Within r2SCAN+D4, MoO3-II [P21/m] is found to have a volume per atom of 12.6 Å3/atom. Experiment gives MoO3 (Pnma) a volume of 12.69 Å³/atom (diffraction).

Within r2SCAN meta-GGA, ScTaO4 [Pnc2] is found to have an ε_inf of 4.73, a lowest zone-centre optical mode frequency of 138 cm^-1, an ω_max(Γ) with LO–TO splitting of 856 cm^-1 and an average frequency of the IR-active modes of 241 cm^-1.

Within HSE06 with spin-orbit coupling, PbLa2S4 [Cc] is found to have a ΔE_g (smallest vertical gap minus band gap, HSE06 with SOC) of 0.14 eV and a SOC-induced band gap narrowing (HSE06) of 0.27 eV.

K2ZnSnSe4 [I-42m] was studied in r2SCAN meta-GGA, where its mean refractive index change per unit pressure equals 39.27 10⁻³ per GPa, its max. stress optical coefficient (SOC) equals 31.75 per TPa and its maximum M_2 (longitudinal acoustic mode) equals 51.2 10⁻¹⁵ s³/kg.

LiMnN [P4/nmm] was studied in r2SCAN meta-GGA, where its electron effective mass m* equals 0.76 mₑ.

MgPdAg2 [P4/mmm] was studied in GGA-PBEsol, where its E_form equals -0.35 eV/atom.

KBi(SO4)2 [P-3] was studied in r2SCAN meta-GGA, where its volume per atom equals 15.4 Å3/atom.

CsHgF [P4/nmm] was studied in HSE06 hybrid DFT, where its E_form equals -1.69 eV/atom.

Within G₀W₀@r2SCAN, LiAsP2O7 [P21] (start: r²SCAN) is found to have a lowest direct E_g^QP (G0W0 from r2SCAN) of 8.01 eV and an E_g,dir − E_g (G0W0 on r2SCAN) of 0.11 eV.

LiPt2Zn [P4/mmm] was studied in phonons alone in r2SCAN, at 300 K, where its electronic mean free path ℓ at T = 300 K calculated with r²SCAN equals 32.5 nm.

PbHfO3 [P4/mbm] was studied in a calculation of effective masses (r2SCAN on HSE06's structure, without spin-orbit coupling), where its average effective mass of holes with the r²SCAN functional equals 1.00 mₑ, its electron density-of-states effective mass equals 0.51 mₑ, its lightest principal electron mass equals 0.28 mₑ, its largest principal value of the conduction-band effective mass tensor equals 0.43 mₑ, its energy separation to the next conduction band at the CBM equals 0.00 eV and its hole density-of-states effective mass equals 1.04 mₑ.

RbCl [F-43m] was studied in GGA-PBEsol, where its E_form equals -1.88 eV/atom. Measurements on RbCl (rock-salt, Fm-3m) find a formation enthalpy of -430.4 kJ/mol (298 K).

NdCuOTe [P4/nmm] (temperature: 600, doping: 20) was studied in scattering in proportion to the density of states in r2SCAN with spin-orbit coupling, where its n-type Seebeck coefficient S (n = 10²⁰ cm⁻³, T = 600 K, scattering rate ∝ DOS) equals -275 μV/K and its Seebeck coefficient α at 600 K for 10²⁰ cm⁻³ hole doping with relaxation time τ ∝ 1/DOS equals 110 μV/K.

Within r2SCAN meta-GGA, LaAuSn [P-6m2] is found to have a theoretical density of 9.54 g cm⁻³, a formation energy with respect to competing phases of 44 meV/atom, a cohesive energy per atom of 4.45 eV/atom and a N(E_F) of 0.24 per eV per atom.

Within GGA-PBE, TiMoB2 [Amm2] is found to have a volume per atom of 10.3 Å3/atom.

Within GGA-PBEsol, KYPt2Sb2 [P63/mmc] is found to have an E_form of -0.78 eV/atom.

SrAu2Be2 [I4/mmm] was studied in r2SCAN meta-GGA, where its volume per atom equals 18.5 Å3/atom.

NaPdH4 [Cmmm] was studied in r2SCAN+rVV10, from the Fermi surface, where its ⟨ω_p⟩ equals 3.07 eV.

Within r2SCAN+rVV10, RbCl2F [P4/mmm] is found to have a volume per atom of 26.1 Å3/atom.

Within r2SCAN meta-GGA, Li2RhH2 [I4/mmm] is found to have a phonon-limited resistivity at 300 K along the most conductive direction (r2SCAN) of 7.26 μΩ·cm.

Within r2SCAN meta-GGA, CsNbMoO6 [Cc] is found to have a d_h of 25.6 pC/N, a largest shear piezoelectric strain constant of 111.3 pC/N and a maximum thickness-shear electromechanical coupling coefficient k² of 50.0 %.

Sn2(BO3)Cl [P321] was studied in Pollmann-Büttner model on r2SCAN+rVV10, with the ions' screening, across the indirect gap, where its indirect-gap exciton binding energy corrected for screening by lattice polarization equals 0.1706 eV.

Within r2SCAN meta-GGA, tetragonal NbRu is found to have a theoretical density of 10.18 g cm⁻³, a formation energy with respect to competing phases of 94 meV/atom, a cohesive energy per atom of 6.56 eV/atom and a N(E_F) of 1.13 per eV per atom.

Within a calculation of effective masses (r2SCAN on HSE06's structure, without spin-orbit coupling), GaSe [Pnnm] is found to have a minimum eigenvalue of the hole effective-mass tensor of 0.43 mₑ, a maximum eigenvalue of the hole effective-mass tensor of 1.38 mₑ, an energy separation between the highest and second-highest valence bands at the VBM k-point of 0.52 eV, a minimum energy separation to the next conduction band for states near the CBM of 0.62 eV, a closest approach in energy of the top valence band to the next lower band around the VBM of 0.12 eV and a larger of mean m_e* and mean m_h* at the r²SCAN level of 0.59 mₑ. Measurements on GaSe (phase not stated) find a hole mass of 0.5 m_e (density-of-states, approximate value, p-type, Hall constant).

CsCo2Sb2 [I4/mmm] (NM calculation) was studied in r2SCAN meta-GGA, where its E_form equals -0.09 eV/atom.

In4Sn [I4/m] was studied in GGA-PBEsol, where its E_form equals 0.01 eV/atom.

SrZn2 [P6/mmm] (wavelength: 633, thickness: 10) was studied in PBEsol, for the best-conducting or the mean polarisation, where its energy of the lowest-lying plasmon mode for the most conducting or the mean polarization equals 10.23 eV.

ScInSi2Te6 [R3] was studied in r2SCAN, averaged at 300 K, where its average effective mass of holes equals 1.23 mₑ.

Within r2SCAN+rVV10, AgAu3Se2 [R-3m] is found to have a net magnetization of 0.00 Bohr magnetons per atom.

Na2ThP2 [P-3m1] was studied in HSE06 hybrid DFT, where its calculated bandgap energy equals 1.97 eV.

Within r2SCAN+rVV10, CdIn2Sn2 [P-3m1] is found to have a bandwidth of hyperbolic dispersion of 0.00 eV, a chroma √(a*² + b*²) of 0.00, a lightness L* of 96, a CIE a* of 0.00, a b* value of 0.00 and a lowest of the three principal plasma energies of 7.80 eV.

MgSn(BO3)2 [R-3] was studied in r2SCAN meta-GGA, where its ε(0) equals 8.1.